Simulation summary

## Ti5CrSe6 [P-31m]
DFT-PBEsol results
density of states within about 0.4 eV of the Fermi level: 0.783 states/eV per atom
spin polarisation near the Fermi level: 15.66 %
shear modulus (Hill average): 71.79 GPa
Young's modulus (Hill average): 172.5 GPa
highest zone-centre vibration of the computed cell: 299.6 cm⁻¹
largest spin moment on one atom: 2.660 μB

## 1T-vanadium diselenide [P-3m1, #164]
DFT-HSE06 results
density of states within about 0.4 eV of the Fermi level: 0.339 states/eV per atom
spin polarisation near the Fermi level: 83.13 %
largest spin moment on one atom: 1.317 μB

## AlB₃Sb₃As [Pm, #6]
DFT-r2SCAN results
density of states within about 0.4 eV of the Fermi level: 0.080 states/eV per atom

## AlTaIn₂B₈ [P6/mmm, #191]
LDA (VWN) results
density of states within about 0.4 eV of the Fermi level: 0.274 states/eV per atom

## PrMn2Ge2 [I4/mmm]
DFT-PBEsol results
remark: doubtful: the run may have ended in a false, metastable or unconverged electronic or spin state
density of states within about 0.4 eV of the Fermi level: 2.021 states/eV per atom
spin polarisation near the Fermi level: 61.67 %
largest spin moment on one atom: 1.923 μB
expt.: ordered moment = 2.8 μB (for Mn, 2 K, neutron diffraction)

## VCu₂Te₂S₂ [Cmm2, #35]
r2SCAN+D3(BJ) results
density of states within about 0.4 eV of the Fermi level: 0.478 states/eV per atom
highest zone-centre vibration of the computed cell: 489.7 cm⁻¹
energy of mixing from Cu2VS4 and Cu2VTe4 in the P-42m structure: -24.63 meV/atom

## RuRh3Sn8 [P422]
DFT-PBEsol results
density of states within about 0.4 eV of the Fermi level: 0.415 states/eV per atom
shear modulus (Hill average): 62.10 GPa
Young's modulus (Hill average): 160.5 GPa
highest zone-centre vibration of the computed cell: 242.7 cm⁻¹
Poisson's ratio (Hill average): 0.292
longitudinal speed of sound in a polycrystal: 4.662 km/s

## VTi₃Hf₂N₆ [P-3m1, #164]
r2SCAN+rVV10 results
density of states within about 0.4 eV of the Fermi level: 0.484 states/eV per atom

## Ru₂Mo₃Cr [R-3m, #166]
revTPSS results
density of states within about 0.4 eV of the Fermi level: 0.767 states/eV per atom

## AgPd₂Sr₂ [C2/m, #12]
DFT-HSE06 results
density of states within about 0.4 eV of the Fermi level: 0.299 states/eV per atom

## Ag₄RuCuSc₄ [Cmmm, #65]
DFT-HSE06 results
density of states within about 0.4 eV of the Fermi level: 0.471 states/eV per atom
shear modulus (Hill average): 37.28 GPa
Young's modulus (Hill average): 99.63 GPa
highest zone-centre vibration of the computed cell: 253.2 cm⁻¹
Poisson's ratio (Hill average): 0.336
longitudinal speed of sound in a polycrystal: 4.598 km/s

## TiMo3Si2C6 [P3m1], -0.75% uniaxial strain along [0001]
r2SCAN-L results
density of states within about 0.4 eV of the Fermi level: 0.447 states/eV per atom
energy relative to the unstrained cell: 0.648 meV/atom
uniaxial stress, positive in tension: -2.319 GPa